First-principles data

yttrium pyrogermanate in C2/m, monoclinic / DFT (r2SCAN) / volume 14.2 Å³/atom; vs experiment: Y2Ge2O7 (P41212): volume = 13.02 Å³/atom (diffraction)
CaLa2Se4 in I-42d / DFT (r2SCAN) / energy of the cheapest swap of two unlike atoms 0.08 eV
Zr16PdAs15 in Im-3m, cubic / DFT (r2SCAN) / volume 20.3 Å³/atom
Rh2CrIn in Fm-3m, cubic / DFT (r2SCAN) / formation energy -0.32 eV/atom
Sc3HfSi8(103) in Pmm2, orthorhombic / DFT (r2SCAN) / surface energy 1.45 J/m2
HgCo15(CO3)16 in R-3, rhombohedral / r2SCAN+U / formation energy -1.49 eV/atom
Ga2SnBr6 in R3, rhombohedral / HSE06+D3 / theoretical least direct gap 3.16 eV / theoretical band gap with spin-orbit coupling 3.09 eV / density 4.27 g/cm³ / energy above competing phases 22 meV/atom
Ti3VMo(112) in P21/m, monoclinic / DFT (r2SCAN) / work function 4.51 eV
Zr3NbC2N2 in R-3m, rhombohedral / DFT (r2SCAN) / bulk modulus 259 GPa
BiAl7Si16O42(O2)3 in P1, triclinic / r2SCAN+rVV10 / formation energy -2.82 eV/atom
LaMg6Ag4 in P-6m2, hexagonal / DFT (r2SCAN) / net magnetic moment 0.00 μB/atom
Sr2La2O5 in Cmce, (110) surface / DFT (r2SCAN) / ionization energy 4.42 eV
Y8CN3 in R-3m, rhombohedral, compare: mixture / DFT (PBEsol) / volume in PBEsol 20.72 Å³ per atom / formation energy in PBEsol -0.989 eV per atom / largest moment on an atom in PBEsol 0.00 μB
CaLu2O4 in Pnma, orthorhombic / r2SCAN+rVV10 / net magnetic moment 0.00 μB/atom
zinc blende ZnTe / the study of doping limits (r2SCAN, against HSE06's band edges) / n-type doping limit below the conduction-band bottom 0.37 eV / p-type doping limit above the valence-band top -0.56 eV / higher doping limit 0.37 eV
Ag3AuO2 in R-3m / a fit to the RPA's screening (on r2SCAN's bands) / inverse range of the screening 1.33 Å⁻¹
Sn5Se7 in C2/m, monoclinic / DFT (PBEsol) / net magnetic moment 0.00 μB/atom
MoTe in P63/m, (10-10) surface / DFT (PBEsol) / surface energy 0.06 J/m2
Rh2Ga in Pnma, orthorhombic / DFT (r2SCAN) / net magnetic moment 0.00 μB/atom
Ti6O7 in C2/m, monoclinic / DFT (r2SCAN) / bulk modulus 212 GPa
BaLaSi2 in Cmcm, (010) surface / RPBE (remark: on (010), next to Ba, La and Si) / barrier to splitting gaseous N2 in RPBE 1.06 eV / barrier to splitting adsorbed N2 in RPBE 1.66 eV / transition-state energy for splitting N2 in RPBE 1.059 eV
La2(CN2)3 in C2/m, monoclinic / DD-RSH-CAM with spin-orbit coupling / theoretical excess of the least direct gap over the band gap by DD-RSH-CAM 0.05 eV
calcium nitride bromide(0001) in R-3m, rhombohedral / DFT (r2SCAN) / surface energy 0.54 J/m2
VP2O7 in C2/c, monoclinic / r2SCAN+U / shear modulus 39 GPa / Young's modulus 84 GPa